Calculated properties

[r2SCAN+rVV10] Ba4N2Cl [R-3m]: heat of formation = -1.2 eV/atom
[r2SCAN] Mo3NiGe3Si [R3]: heat of formation = -0.1 eV/atom
[r2SCAN] Ta4MnSi2P [I4/mcm]: heat of formation = -0.7 eV/atom
[r2SCAN] Ba2Ti3NbAs4O2 [Cmmm]: heat of formation = -1.7 eV/atom
[MS2] Y3Pt4 [R-3]: heat of formation = -1.1 eV/atom
[r2SCAN] KPt63 [Fm-3m]: heat of formation = 0.0 eV/atom
[r2SCAN+rVV10] Li2Cd13Sn2Te16 [P-42m]: heat of formation = -0.5 eV/atom
[r2SCAN] ZrSnGe [Cmcm]: heat of formation = -0.4 eV/atom
[r2SCAN+rVV10] I-copper tungsten sulfide: heat of formation = -0.5 eV/atom
[r2SCAN] AgBiF4 [I41/amd]: heat of formation = -2.1 eV/atom
[r2SCAN+rVV10] PdPtS2 [P42/m]: heat of formation = -0.5 eV/atom
[r2SCAN] AgCr2As2S4 [R-3m]: heat of formation = -0.6 eV/atom
[PBEsol] KCu5Si3 [Cmcm]: heat of formation = 0.0 eV/atom
[r2SCAN+rVV10] Ag2NiSiSe4 [P1]: heat of formation = -0.3 eV/atom
[r2SCAN] Mn5As4 [P-43m]: heat of formation = -0.3 eV/atom
[r2SCAN+rVV10] indium monoiodide (InI) [Cmcm]: heat of formation = -0.5 eV/atom; vs observed: formation enthalpy = -116 kJ/mol, or -0.601 eV/atom (298 K)
[HSE06] Mg3ZnO4 [Pmn21]: heat of formation = -2.4 eV/atom
[HSE06] CuZn2AlS4 [Pc]: heat of formation = -1.0 eV/atom
[r2SCAN] La8Sn3BiON2F [P21]: heat of formation = -1.7 eV/atom
[r2SCAN+rVV10] potassium tin trichloride (KSnCl3) [Pna21]: heat of formation = -1.7 eV/atom
[r2SCAN] Ta6Au5C4 [R-3m]: heat of formation = -0.4 eV/atom
[r2SCAN] Ba3CaF8 [I4/mmm]: heat of formation = -4.2 eV/atom
[r2SCAN] PdSn2 [P4/mbm]: heat of formation = -0.3 eV/atom; vs observed: PdSn2 (I41/acd): formation enthalpy = -150 kJ/mol, or -0.518 eV per atom (at 300 K, by direct drop calorimetry)
[r2SCAN+D4] TiNbTe4 [Cmcm]: heat of formation = -0.7 eV/atom
[r2SCAN] Mg3Zr9O2 [P321]: heat of formation = -0.8 eV/atom
[r2SCAN] CsZr2N3 [I4/mmm]: heat of formation = -1.4 eV/atom
[r2SCAN+rVV10] Li2PaBr6 [Pnnm]: heat of formation = -1.7 eV/atom
[HSE06] TiCuAuIn [I-4m2]: heat of formation = -0.2 eV/atom
[r2SCAN] Sc8B8N3Cl [P-3m1]: heat of formation = -1.4 eV/atom
[r2SCAN] SrScSb [I4/mmm]: heat of formation = -1.0 eV/atom
[r2SCAN] MnFeNi4Rh2 [P4mm]: heat of formation = -0.1 eV/atom
[r2SCAN] Mn3FeCo4Bi2 [I4/mmm]: heat of formation = 0.0 eV/atom